Computed values

PET-OMat-S (machine-learned potential) predicts that MgZn5Se2Te4 [P3m1] (+2.4% biaxial strain in the (0001) plane) has a strain energy per atom of 8.687 meV per atom and a mean in-plane normal stress in the tension-positive convention of 1.955 GPa.
PBEsol gives LiBa2CuSb2 [P-6m2, no. 187] (remark: doubtful: the gap is so narrow that the bands may be inverted) a me* of 0.31 m_e.
r2SCAN predicts that perovskite-type Mn4C has a density of states within about 0.2 eV of the Fermi energy of 0.785 states/eV per atom, a near-EF spin polarization of -29.62 % and a max. atomic spin moment ms of 3.929 μB.
LAK gives Ti3NbCN3 [Amm2, no. 38] (remark: doubtful: it includes the strain energy of another functional's geometry) an E_form of -1.48 eV atom⁻¹.
HSE06+D3(BJ) predicts that CTe2 [P42/mnm] has a calculated band gap of 1.22 eV.
LDA gives Rb2AgLaCl6 [Fm-3m, no. 225] a calculated band gap of 3.06 eV.
r2SCAN gives AuAgCo6In4 [P3m1, no. 156] a calculated band gap of 0.00 eV.
r2SCAN predicts that Y2NP [P4/nmm] (at 2 GPa) has a density of states within about 0.2 eV of the Fermi energy of 0.044 states/eV per atom.
PBEsol gives YB2C [Pmma] an E_form of -0.50 eV atom⁻¹.
r2SCAN gives neptunium antimonide [P4/mmm, no. 123] (remark: doubtful: it relaxed to a cell whose proportions differ from the given one's by over 8%) a net magnetic moment μ of 2.17 μ_B/atom.
r2SCAN predicts that Ta2Co [I4/mcm, no. 140] (biaxially strained by -2% in the (110) plane) (remark: doubtful: the average over energy may be far from the value at the Fermi level itself, and can even change the other way) has a density of states within about 0.2 eV of the Fermi energy of 0.799 states/eV per atom.
WC predicts that rock-salt RbF [Fm-3m] (+1% uniaxial strain along [001]) (remark: doubtful) has a directionally averaged hole effective mass (harmonic mean) of 2.728 m_e.
r2SCAN gives ordered Hf0.5Ti0.5Ag5 [I4/mmm, no. 139] (uniaxial strain ε = +0.5% along [001]) a cell length a of 4.131 angstrom, a unit cell dimension c of 24.70 angstrom, a mass per unit volume of 10.28 g/cm3, a mean distance to the closest neighbouring atom of 2.901 angstrom, a minimum first-shell coordination distance d_min of Ag of 2.889 angstrom and a maximum distance from Ag to its first-shell neighbors of 2.949 angstrom.
HSE06 gives double perovskite Sr2CoNbO6 [Fm-3m, no. 225] a cell length a of 7.746 angstrom, a mass per unit volume of 6.046 g/cm3 and a mean distance to the closest neighbouring atom of 2.081 angstrom.
BEEF-vdW gives 1T-tantalum(IV) sulfide [P-3m1, no. 164] a volume of 21.1 Å3/atom. In experiments on TaS2 (Fmm2), the volume is 35.06 Å³/atom (diffraction).
r2SCAN gives a 2D sheet of ordered BiOCl0.5Br0.5 (both in-plane lattice constants changed by -2%) a mean distance to the closest neighbouring atom of 2.571 angstrom, a vertical height h between the lowest and highest atoms of 5.655 angstrom, a minimum first-shell coordination distance d_min of Bi of 2.303 angstrom and a maximum distance from Bi to its first-shell neighbors of 2.304 angstrom.
r²SCAN50 predicts that InAl5As3P3 [P3m1] (at 6 GPa) has a calculated band gap of 3.16 eV.
r2SCAN predicts that In2GaAs3 [C2/m, no. 12] has a volume of 22.7 Å3/atom.
r2SCAN gives double perovskite MgLa2GeO6 (biaxially strained by -3% in the (0001) plane) (remark: doubtful) a directionally averaged hole effective mass (harmonic mean) of 1.666 m_e.
HSE06+D3(BJ) predicts that arsenic(III) chloride [P2_1/c, no. 14] (P = 8 GPa) has a me* of 1.20 m_e.
TASK gives Mn3FeB3C [Pm] (+1.6% biaxial strain in the (001) plane) a net magnetic moment μ of 1.20 μ_B/atom.
r2SCAN predicts that Au2Ag6Bi [Immm] (remark: doubtful) has a density of states within about 0.2 eV of the Fermi energy of 0.245 states/eV per atom.
HSE06 predicts that ordered ScAs0.5Sb0.5 [R-3m, no. 166] (biaxially strained by +0.75% in the (10-10) plane) has a calculated band gap of 0.00 eV.
HSE06+D3(BJ) gives ordered MoVS0.5Te3.5 [P3m1, no. 156] (ε = +1% along [0001], all other strain components zero) a calculated band gap of 0.00 eV.